DFT results

1. dibismuth tetroxide (space group I4<sub>1</sub>/amd): BEEF-vdW bulk modulus B 96 GPa
2. AuGaS2 (space group P42/m): HSE06 cell volume per atom 32 Å³/atom
3. Ca2RhZnO6 (space group C2/m), at 10 GPa: PBEsol cell volume per atom 11 Å³/atom
4. Ni<sub>3</sub>PdTi<sub>2</sub>HfP<sub>4</sub> (space group Pm), at the lattice parameters of HfTi<sub>2</sub>PdNi<sub>3</sub>As<sub>4</sub>: MACE-MPA-0 (machine-learned potential) modulus of rigidity (Hill average) 53.33 GPa, VRH-averaged elastic modulus E 133.1 GPa, VRH Poisson's ratio 0.248, polycrystalline longitudinal sound velocity 4.953 km/s, isotropic aggregate V<sub>S</sub> 2.869 km/s, Debye temperature from elastic constants 377.3 K
5. Na3VSSe3 (space group R3m): r2SCAN (remark: doubtful) hole effective mass m<sub>h</sub>* harmonically averaged over directions 4.049 m_0
6. PdPtCo<sub>2</sub> (space group Pmmm): PET-OMat-S (machine-learned potential) bulk modulus B 149 GPa
7. lonsdaleite (carbon): CHGNet 0.3.0 (machine-learned potential) cell volume per atom 6 Å³/atom [measured: volume = 5.66 Å³/atom (diffraction)]
8. Hf<sub>2</sub>GaRbO<sub>6</sub> (space group P4/mmm), at a pressure of 7.5 GPa: HSE06@PBE computed min. direct gap 3.434 eV